Q: What does HSE06 give for brookite TiO2 in Pbca (-1.6% uniaxial strain along [001])?
A: The computed smallest direct gap is 3.865 eV.
Measurements on unstrained TiO2 (brookite, Pbca) find a band gap of 3.23 eV.

Task: estimate the LDA result for ScRhIr2 in P4/mmm.
Answer: volume 14.5 Å³ per atom

Task: estimate the LDA result for Cs2SnCl3Br in I4mm.
Answer: volume 35.9 Å³ per atom

Task: estimate the HSE06 result for Ti4CN3 in Pmmm (cell parameters taken from Zr4CN3).
Answer: computed band gap 0.00 eV

Q: What does MS0 give for CaMgAgGa in F-43m?
A: The formation energy is -0.30 eV per atom.

Task: estimate the TASK result for Pb2Cd2S3Se in R-3m.
Answer: mean electron effective mass 0.23 electron masses

Task: estimate the OFR2 result for Y3SiC in Pm-3m (cell parameters taken from Sc3SiC).
Answer: density of states within about 0.2 eV of the Fermi level 0.310 states/eV per atom

Q: What does GGA-PBEsol give for Co3In2Ge2 in Immm?
A: The formation energy is -0.05 eV per atom.

Q: What does PET-MAD-S 1.6 (machine-learned potential) give for Cu2S in Pn-3m?
A: The lowest optical phonon at the zone centre (negative if imaginary) is -45.75 cm⁻¹.

Task: estimate the HSE06+D3 result for Ca2VI6 in P-31m.
Answer: computed band gap 4.01 eV

Task: estimate the LDA result for BaSr2S3 in P-3m1.
Answer: computed smallest direct gap 2.306 eV

Task: estimate the GGA-PBEsol result for CdCo2O3 in P3m1 (remark: not the ground state).
Answer: bulk modulus 129 GPa

Q: What does PET-MAD-S 1.6 (machine-learned potential) give for BaMg2AgGe in I4mm?
A: The volume is 25.5 Å³ per atom.

Q: What does GGA-PBEsol give for Cs2Cd3Zr2S8 in P-1 (remark: without LO-TO splitting)?
A: The highest zone-center phonon frequency is 392 cm⁻¹.

Q: What does GGA-PBEsol give for magnesite (MgCO3) in R-3c (-1.5% biaxial strain in the (0001) plane) (remark: doubtful: differences from other cells or methods may come from unequal k-meshes, smearings or other settings)?
A: The mean lattice thermal conductivity at 300 K is 16.99 W/(m K), the lattice thermal conductivity across the c axis at 300 K is 16.94 W/(m K), the lattice thermal conductivity along the c axis at 300 K is 17.09 W/(m K) and the mean lattice thermal conductivity at 300 K with a single isotope of each element is 17.27 W/(m K).
Experimentally, MgCO3 (R-3c) has a thermal conductivity of 7.95 W/(m K) (polycrystal, 99% dense, 308 K, measured on a machined disk). Experimentally, unstrained MgCO3 (magnesite, R-3c) has a thermal conductivity of 5.83 W/(m K) (polycrystal, 298 K) and a thermal conductivity of 5.82 W/(m K) (298 K, natural).

Q: What does HSE12s+SOC give for chalcopyrite ZnSnAs2?
A: The computed band gap is 0.68 eV.
As measured, it has a band gap of 0.7 eV.

Task: estimate the LDA result for La3SnO in Pm-3m (+1.6% biaxial strain in the (001) plane).
Answer: lowest optical phonon at the zone centre (negative if imaginary) 89.10 cm⁻¹

Q: What does HISS+SOC give for RbMg4Sb3 in P4/mmm (at p = 2 GPa) (remark: without LO-TO splitting)?
A: The highest zone-center phonon frequency is 295 cm⁻¹.

Q: What does PBEsol+D3(BJ) give for In3Ga2AlP2As4 in P1?
A: The energy of mixing from Ga5AlP2As4 and In5AlP2As4 in the R3 structure is 5.134 meV/atom.

Task: estimate the BEEF-vdW result for Cl in P21/c (at p = 4.5 GPa).
Answer: computed band gap 2.44 eV

Task: estimate the GGA-PBEsol result for Ca2MnO3 in P-3m1.
Answer: volume 12.5 Å³ per atom

Q: What does r²SCAN give for TiWGe4 in F222?
A: The formation energy is -0.09 eV per atom.

Q: What does r²SCAN give for CsCuAlF6 in C2?
A: The lowest optical phonon at the zone centre (negative if imaginary) is 57.42 cm⁻¹.

Task: estimate the LDA result for Cu3SbS4 in P-43m (-2.4% uniaxial strain parallel to [111]).
Answer: density of states within about 0.2 eV of the Fermi level 0.276 states/eV per atom